Simulation summary

Within LAK, PtSn₄ in Ccce, no. 68 is found to have a calculated energy band gap of 0.0 eV. Experiment gives it a band gap of 0 eV (orthorhombic PtSn4 type, metallic, no gap). V₃Sb₂ in R-3m, no. 166 was studied in DFT-PBEsol, where its cell volume per atom equals 17 Å³ per atom. the monoclinic KO₃Cl (010) surface (thickness t = 11.2 Å) was studied in DFT-PBEsol, where its E_vac − E_VBM equals 6.8 eV. A magnesium atom occupying a lithium lattice site (MgLi) in B1 lithium chloride (substituted fraction x = 1/27) was studied in r2SCAN+D3(BJ)-ATM, where its ΔE_sub equals 3.6 eV. Cs₃Cu₂AuZr₃N₆ in C222, no. 21 was studied in DFT-PBEsol (remark: doubtful: the gap is so narrow that the bands may be inverted), where its directionally averaged hole effective mass (harmonic mean) equals 1.455 m0. A neutral vacant chlorine site (VCl) in K₂O₆BrCl in R3m, no. 160 (supercell size: 70 atoms, reference: pure elements) was studied in PET-OMat-S (machine-learned potential) (remark: doubtful: it relaxed to a cell whose proportions differ from the given one's by over 8%), where its E_f equals 1.6 eV. Within DFT-PBE, a neutral As vacancy (site 2 of 2) in In2Al2As3P in Fmm2 (40-atom cell, from the pure elements) is found to have an E_f of 3.0 eV. A phosphorus atom occupying a sulfur lattice site (PS) in 2H-moly disulfide (+1.5% (0001) epitaxial strain, dopant fraction 1/16) was studied in PBE+D3(BJ), where its unit-cell parameter a equals 3.195 Å, its unit cell dimension c equals 11.80 Å, its average bond length at the dopant site (3 nearest neighbors) equals 2.415 Å and its relative change in volume per atom equals -1.746 %.